With r²SCAN+rVV10, we obtain for α-CsCl (remark: without LO-TO splitting) a highest phonon wavenumber at q = 0 (without LO–TO splitting) of 107 cm^-1. Experiment gives CsCl (Pm-3m) a highest zone-centre phonon of 101 cm⁻¹ (film, far-infrared transmission).

With r2SCAN meta-GGA, we obtain for Nb9O25P [No. 5] (remark: without LO-TO splitting) a highest phonon wavenumber at q = 0 (without LO–TO splitting) of 1082 cm^-1.

With r2SCAN meta-GGA, we obtain for alpha-Li3BN2 (remark: without LO-TO splitting) a highest phonon wavenumber at q = 0 (without LO–TO splitting) of 1724 cm^-1.

Calculations on LiH2PO4 [No. 33] with r2SCAN meta-GGA (remark: without LO-TO splitting) yield a highest phonon wavenumber at q = 0 (without LO–TO splitting) of 3250 cm^-1.

With r2SCAN meta-GGA, we obtain for ScTlS2 [No. 166] (remark: without LO-TO splitting) a highest phonon wavenumber at q = 0 (without LO–TO splitting) of 310 cm^-1.

Calculations on LiLaS2 [P3m1] with r²SCAN+rVV10 (remark: without LO-TO splitting) yield a highest phonon wavenumber at q = 0 (without LO–TO splitting) of 402 cm^-1.

Calculations on ordered Sr0.5Ca0.5O2 [No. 13] with HSE06 hybrid DFT (remark: without LO-TO splitting) yield a highest phonon wavenumber at q = 0 (without LO–TO splitting) of 951 cm^-1.

Calculations on orthorhombic LaScO3 [Pnma] with r2SCAN meta-GGA (remark: without LO-TO splitting) yield a highest phonon wavenumber at q = 0 (without LO–TO splitting) of 669 cm^-1.

Calculations on AlBe2F7 [No. 4] with r²SCAN+rVV10 (remark: without LO-TO splitting) yield a highest phonon wavenumber at q = 0 (without LO–TO splitting) of 965 cm^-1.

With r2SCAN meta-GGA, we obtain for Ti2BiRbO6 [No. 160] (remark: without LO-TO splitting) a highest phonon wavenumber at q = 0 (without LO–TO splitting) of 814 cm^-1.

With r²SCAN+rVV10, we obtain for AlCuGe2As4 [No. 82] (remark: without LO-TO splitting) a highest phonon wavenumber at q = 0 (without LO–TO splitting) of 366 cm^-1.

Calculations on Hf2GeN2I4 [No. 38] with r²SCAN+D4 (remark: without LO-TO splitting) yield a highest phonon wavenumber at q = 0 (without LO–TO splitting) of 656 cm^-1.

Calculations on Ti2HoKO6 [No. 65] with r2SCAN meta-GGA (remark: without LO-TO splitting) yield a highest phonon wavenumber at q = 0 (without LO–TO splitting) of 840 cm^-1.

Calculations on ZrBr2 [No. 12] with r²SCAN+rVV10 (remark: without LO-TO splitting) yield a highest phonon wavenumber at q = 0 (without LO–TO splitting) of 268 cm^-1.

Calculations on Al2Sr10ClF25 [No. 227] with r2SCAN meta-GGA (remark: without LO-TO splitting) yield a highest phonon wavenumber at q = 0 (without LO–TO splitting) of 693 cm^-1.

With r²SCAN+rVV10, we obtain for La2PbS4 [No. 9] (remark: without LO-TO splitting) a highest phonon wavenumber at q = 0 (without LO–TO splitting) of 276 cm^-1.

With r2SCAN meta-GGA, we obtain for ReSbO6 [R-3] (remark: without LO-TO splitting) a highest phonon wavenumber at q = 0 (without LO–TO splitting) of 975 cm^-1.

With r2SCAN meta-GGA, we obtain for MoVRbO6 [No. 9] (remark: without LO-TO splitting) a highest phonon wavenumber at q = 0 (without LO–TO splitting) of 941 cm^-1.

With r²SCAN+rVV10, we obtain for NaSbTe2 [No. 166] (remark: without LO-TO splitting) a highest phonon wavenumber at q = 0 (without LO–TO splitting) of 168 cm^-1.

With r2SCAN meta-GGA, we obtain for Th2CN4 [No. 64] (remark: without LO-TO splitting) a highest phonon wavenumber at q = 0 (without LO–TO splitting) of 2006 cm^-1.

Calculations on Ti2DyLiO6 [No. 146] with r2SCAN meta-GGA (remark: without LO-TO splitting) yield a highest phonon wavenumber at q = 0 (without LO–TO splitting) of 819 cm^-1.

Calculations on TaLa2LiO6 [No. 148] with HSE06 hybrid DFT (remark: without LO-TO splitting) yield a highest phonon wavenumber at q = 0 (without LO–TO splitting) of 771 cm^-1.

With r²SCAN+rVV10, we obtain for KAlBr4 [I41/a] (remark: without LO-TO splitting) a highest phonon wavenumber at q = 0 (without LO–TO splitting) of 398 cm^-1.

Calculations on WTiLi2O6 [No. 7] with r2SCAN meta-GGA (remark: without LO-TO splitting) yield a highest phonon wavenumber at q = 0 (without LO–TO splitting) of 865 cm^-1.